Calculated properties

Ga4Al4P3As5 in Pm by PBEsol => volume 21.8 Å³ per atom
alpha-thorium disilicide by LDA => volume 19.8 Å³ per atom [experimental value: volume = 20.35 Å³/atom (diffraction)]
KSrCO3F in P-6m2, (0001) plane strained biaxially by +1% by PBE => volume 17.0 Å³ per atom [experimental value: unstrained KSrCO3F (P-6m2): volume = 16.07 Å³/atom (293 K, diffraction)]
CaCd2P2 in P-3m1, under uniaxial strain of +0.8% in the [11-20] direction by PBEsol (remark: without LO-TO splitting) => highest Γ-point phonon frequency 254 1/cm
tin monosulfide in Pnma by HSE06 => calculated minimum vertical band gap 1.288 eV [experimental value: smallest direct gap = 1.39 eV (alpha-SnS, orthorhombic Pnma, single crystal, 27 K, spectroscopic ellipsometry)]
AgPdV2F11 in P-1 by PBE+U => cell length a 5.668 Å, b-axis lattice constant 5.674 Å, lattice parameter c 7.539 Å
AlB5Sb6 in Amm2 by r2SCAN+D3(BJ) (remark: doubtful: it includes the strain energy of another functional's geometry) => ΔH_f 0.86 eV/atom
MoCoIr in Imma by vdW-DF-cx (remark: doubtful: the smearing may have much effect on the result) => net spin moment 0.29 Bohr magnetons per atom
lead iodide, two-dimensional crystal, ε_biax = +1% in plane by PBE => total energy per atom referenced to zero strain 0.622 meV/atom, average in-plane stress σ_2D (+ tensile, − compressive) 0.173 N/m
ZnMn3Te4 in P-3m1 by PBE (remark: doubtful) => lattice parameter c 12.01 Å
BiVAs2Cl2 in P-6m2 by PBEsol => net spin moment 0.14 Bohr magnetons per atom
Ta2ZnSn in Pmmm, +1.6% biaxial strain in the (001) plane by PBE => cell length a 2.962 Å, b-axis lattice constant 4.395 Å, lattice parameter c 5.718 Å, ρ 12.18 g/cm^3, ⟨d_NN⟩ 2.817 Å, shortest Ta–neighbor distance in the first coordination shell 2.774 Å
tantalum pentoxide in Pmmn, (001)-plane biaxial strain: +2.25%, cell clamped out of plane by PBE (remark: doubtful: it includes the strain energy of another functional's geometry) => total energy per atom referenced to zero strain -15.54 meV/atom
wurtzite aluminum antimonide by PBE => lowest zone-center optical phonon frequency (negative if imaginary) 47.38 1/cm
cubic perovskite SrNbO3 in Pm-3m, -1.5% uniaxial strain along [110], other dimensions held by PBE => total energy per atom referenced to zero strain 2.699 meV/atom, tension-positive uniaxial stress -4.178 GPa
rubidium niobate in P4mm by GW (G0W0@LDA) (remark: doubtful: the cells may differ in a second way, such as a distortion that only some of them made, so their differences needn't come from the stated change) => calculated minimum vertical band gap 4.392 eV